Computed values

crystal  space group  system  method  remark  result  experimental value
SnGe4Si9  #160  -  LDA  -  density of electronic states g(E) within roughly 0.4 eV on either side of the Fermi level 0.086 states/eV per atom  -
K2NiF4-type strontium orthotitanate  -  selenium substituting for oxygen (Se_O) (next to 1 Ti), 12.5% Se doping  HSE  -  lattice constant a 3.859 Å; lattice constant c 16.52 Å; mean nearest-neighbor distance dNN of the dopant site 3.032 Å; ΔV_atom/V_atom 30.15 %  -
intermetallic Ba9In4  #87  (101) surface plane, 16.2 Å thick film  LDA  -  calculated energy band gap 0.00 eV  -
Mg4Te3SO16  P-43m  -  GGA-PBEsol  doubtful: the cell and its end members may not have kept one structure  mixing energy relative to MgSO4 and MgTeO4 in the F-43m structure 9.155 meV/atom  -
intermetallic LuCr4Al8  #139  neutral lutetium-on-aluminum antisite (Lu_Al) (12-fold site), 26-atom supercell, referenced to the pure elements  GGA-PBEsol  doubtful  E_f 1.94 eV  -
EuI2 (europium diiodide)  #62  (001) surface plane, 8.2 Å thick film  GGA-PBEsol  -  surface formation energy 0.45 J m-2  -
intermetallic RuCo2CuAl4  #123  neutral ruthenium vacancy (V_Ru), 32-atom simulation cell  r²SCAN  -  average displacement of first-nearest-neighbor atoms away from the defect site -0.113 Å; largest displacement of a host atom 0.113 Å  -
YNi4Sb2  P42/mnm  neutral Sb vacancy, 28-atom cell  TM  -  density of electronic states g(E) within roughly 0.4 eV on either side of the Fermi level 0.834 states/eV per atom  -
intermetallic Hf3Zr3FeBi2  #157  sodium substituting for zirconium (Na_Zr), substituted fraction x = 1/9  HSE  -  energy of substitution 1.01 eV  -
intermetallic CoCu4Al5  #12  (010) surface plane, 8.0 Å thick film  HSE  doubtful  density of electronic states g(E) within roughly 0.2 eV on either side of the Fermi level 0.341 states/eV per atom  -
KCdCO3F  #188  nitrogen substituting for oxygen (N_O), substituted fraction x = 1/18  LDA  doubtful  calculated largest energy gap near the Fermi level 1.895 eV  undoped KCdCO3F (P-6m2): optical gap 5.11 eV (powder, diffuse reflectance)
scheelite lanthanum niobate  -  rhodium substituting for niobium (Rh_Nb), substituted fraction x = 1/8  HSE  -  energy of substitution 9.78 eV  -
Ba2CuF6  Cmce  neutral F vacancy (3-fold site), 36-atom cell  HSE  -  calculated gap between the highest occupied and lowest unoccupied levels 0.084 eV; total spin magnetic moment of the cell 3 μB; highest spin magnetic moment among all atomic sites 0.806 μB  -
intermetallic Au4AgIn  #10  -  LDA  -  calculated energy band gap 0.00 eV  -
ordered Mg0.4Cd0.6S0.6Se0.4  #44  (100) surface plane, 4.2 Å thick film  r²SCAN  -  calculated energy band gap 2.63 eV  -
ordered SnSi0.5Ge0.5O3  #12  -  rev-vdW-DF2  -  average volume per atom 12.0 Å³/atom  -